First-principles data

According to hybrid DFT (HSE06), MnPd₈ [I4/mmm] (ferromagnetic (110) planes stacked antiferromagnetically) (remark: doubtful) has a ΔE vs. FM start of 171.0 meV per Mn atom.
According to MACE-MPA-0 (machine-learned potential), Cr₃As [Pm3̄n] has a G_Hill of 110.1 GPa, an aggregate Young's modulus Y (VRH) of 283.5 GPa, a stiffness matrix element C11 of 373.4 GPa, a stiffness matrix element C12 of 146.3 GPa, a stiffness matrix element C44 of 107.9 GPa and a νH of 0.287.
At the PET-OMAD-S+D3(BJ) (machine-learned potential) level, gamma-H₄NI shows a bulk modulus B of 11 GPa. Measurements on H4NI (8-coordinate, Pm-3m) find a bulk modulus of 18.8 GPa (8-coordinate polymorph).
According to rev-vdW-DF2, Bi₄Ga₄Se₈TeS₃ [Pm] has a volume per atom of 27.2 Å³ per atom.
At the SevenNet-l3i5 (machine-learned potential) level, LaY₂Fe₉ [R3̄m] shows a lowest optical phonon frequency at Γ (imaginary shown as negative) of 69.92 cm^-1.
At the r²SCAN+rVV10 level, YCo2NiGa4 [R-3m] (-1.5% uniaxial strain along [0001]) shows a volume per atom of 14.6 Å³ per atom.
According to DFT (r2SCAN), FeS [P6̄m2] (remark: not the ground state) has an electronic DOS in a window of about ±0.2 eV centered on the Fermi energy of 0.416 states/eV per atom, a mean Fermi speed of 2.536 10⁵ m/s, a spin polarization near EF of -13.44 % and a highest spin magnetic moment among all atomic sites of 3.502 Bohr magnetons. In experiments on FeS (P-62c), the ordered moment is 3.21 μB (for Fe).
According to MACE-MPA-0 (machine-learned potential), GaBN2 [P3m1] (-2% biaxial strain in the (0001) plane) has a volume per atom of 8.4 Å³ per atom.